## B2Cr3 [P4/mbm, #127]
DFT (PBEsol) results
bulk modulus: 322 GPa

## BiCa2O6V [Cmc21, #36]
r2SCAN+rVV10 results
bulk modulus: 78 GPa

## O12Re2Y5 [C2/m, #12]
r2SCAN meta-GGA results
volume: 13.1 Å³ per atom

## Al2GaN3 [Cm, #8]
DD-r2SCANH with spin-orbit coupling results
calculated band gap: 5.57 eV
experiment: Al2GaN3 (alloy, P63mc): band gap 4.87 eV (film, optical transmittance and reflectance)

## ZnAs2O4 [P21/c]
HSE06 hybrid DFT results
calculated least direct gap: 5.00 eV

## Mg2Rh3Ti [Cmmm, #65]
r2SCAN meta-GGA results
shear modulus: 78 GPa
Young's modulus: 199 GPa

## AlBi3O6 [Cmc21, #36]
r2SCAN+rVV10 results
density: 8.57 g/cm³
energy above competing phases: 84 meV/atom
cohesive energy: 4.62 eV/atom

## BeHg3Se4(100) surface [P-43m, #215]
r2SCAN+rVV10 results
surface energy: 0.30 J/m²

## β-mercury(II) sulfide
HSE06+D3 results
magnetic moment: 0.00 μB per atom

## SrPbGeO4 [P212121]
HSE06 hybrid DFT results
calculated band gap: 4.78 eV

## Pr2Ir3Al [P63/mmc]
DFT (PBEsol) results
volume: 18.5 Å³ per atom

## AsBiCd2O6 [Cmc21, #36]
HSE06 hybrid DFT results
calculated band gap: 3.68 eV